Ti3V3C2N4 (space group C2/m) | DFT-PBE | heat of formation -1.17 eV/atom
LaPb2NbO6 (space group Amm2), biaxial ε∥ = -0.75%, (001) plane | MACE-MPA-0+D3(BJ) (machine-learned potential) | volume 17.7 Å³ per atom
3R-molybdenum diselenide | GFN1-xTB (tight binding) (remark: doubtful: it relaxed to a cell whose proportions differ from the given one's by over 8%; without LO-TO splitting) | top zone-centre optical mode 290 cm-1 [observed: MoSe2 (2H, P63/mmc): highest zone-centre phonon 353 cm⁻¹ (few layers, film, 2 layers, 300 K, confocal Raman)]
Li6EuAl6 (space group C2/m) | PBE+U | net spin moment 0.00 μ_B/atom
CoCu (space group P-6m2) | MACE-MPA-0 (machine-learned potential) | G_VRH 64.50 GPa | Hill Young's modulus EH 169.5 GPa | frequency of the highest optical mode at Γ in the computed cell 242.0 cm-1 | total-energy difference E − E(ordered P63/mmc) -78.32 meV atom⁻¹
ordered Si0.5Ge0.5 (space group P3m1), (0001) in-plane biaxial strain of +3%, no out-of-plane cell relaxation | Tersoff (force field) | lowest q = 0 optical phonon frequency ν_opt (minus sign if imaginary) 75.18 cm-1
chalcopyrite silver aluminium selenide, (110) in-plane biaxial strain of +3%, no out-of-plane cell relaxation | DFT-PBE | lowest q = 0 optical phonon frequency ν_opt (minus sign if imaginary) 31.70 cm-1
sodalite-type tetracalcium trialuminate, biaxial ε∥ = -2%, (001) plane | PET-MAD-S 1.6 (machine-learned potential) | volume 14.5 Å³ per atom [observed: unstrained Ca4Al6O13 (I-43m): volume 15.12 Å³/atom (diffraction)]